Computed values

optB88-vdW//rev-vdW-DF2 gives IrF6 (iridium hexafluoride) (Pnma) (remark: open d shells are described poorly without a U; only collinear orders in a small cell were searched) a M_tot per f.u. of 0.00 μB and a largest atom-resolved magnetic moment of 1.63 μB.

optB88-vdW//rev-vdW-DF2 gives VBr2 (vanadium(II) bromide) (C2/m) (remark: open d shells are described poorly without a U; only collinear orders in a small cell were searched) a M_tot per f.u. of 0.00 μB and a largest atom-resolved magnetic moment of 2.60 μB.

r2SCAN+rVV10//rev-vdW-DF2 gives Cu4O3 (Fddd) (remark: open d shells are described poorly without a U; only collinear orders in a small cell were searched) a M_tot per f.u. of 0.00 μB and a largest atom-resolved magnetic moment of 0.57 μB. Experimentally, Cu4O3 (I41/amd) has an ordered moment of 0.46 μB (for Cu, on Cu²⁺, the only magnetic site, by neutron diffraction, on a natural single crystal).

RPBE//rev-vdW-DF2 predicts that MoOBr3 (molybdenum(V) oxybromide) (P21/c) (remark: open d shells are described poorly without a U; only collinear orders in a small cell were searched) has a M_tot per f.u. of 0.00 μB and a largest atom-resolved magnetic moment of 0.75 μB.

r2SCAN+rVV10//rev-vdW-DF2 predicts that CuBr2 (cupric bromide) (C2/m) (remark: has imaginary modes; open d shells are described poorly without a U; only collinear orders in a small cell were searched) has a M_tot per f.u. of 0.99 μB and a largest atom-resolved magnetic moment of 0.50 μB. When CuBr2 (C2/m) is measured, the ordered moment is 0.39 μB (for Cu, at 1.8 K, by neutron diffraction, on a powder).

optB88-vdW//rev-vdW-DF2 gives WOF3 (P212121) (remark: open d shells are described poorly without a U; only collinear orders in a small cell were searched) a M_tot per f.u. of 0.82 μB and a largest atom-resolved magnetic moment of 0.66 μB.

rev-vdW-DF2 gives ZrCl3 (P63/mcm) (remark: has imaginary modes; open d shells are described poorly without a U; only collinear orders in a small cell were searched) a M_tot per f.u. of 0.13 μB and a largest atom-resolved magnetic moment of 0.10 μB.

r2SCAN+rVV10//rev-vdW-DF2 gives rutile vanadium dioxide (remark: has imaginary modes; open d shells are described poorly without a U; only collinear orders in a small cell were searched) a M_tot per f.u. of 1 μB and a largest atom-resolved magnetic moment of 1.07 μB.

rev-vdW-DF2 gives tolbachite (CuCl2) (C2/m) (remark: open d shells are described poorly without a U; only collinear orders in a small cell were searched) a M_tot per f.u. of 0.98 μB and a largest atom-resolved magnetic moment of 0.50 μB. Experimentally, it has an ordered moment of 0.5 μB (monoclinic layered, for Cu, 2 K, neutron powder diffraction).

RPBE//rev-vdW-DF2 gives fcc rhodium monohydride (remark: only collinear orders in a small cell were searched) a M_tot per f.u. of 0.34 μB and a largest atom-resolved magnetic moment of 0.34 μB.

RPBE//rev-vdW-DF2 gives Sc5Cl8 (pentascandium octachloride) (C2/m) (remark: has imaginary modes; open d shells are described poorly without a U; only collinear orders in a small cell were searched) a M_tot per f.u. of 0.43 μB and a largest atom-resolved magnetic moment of 0.33 μB.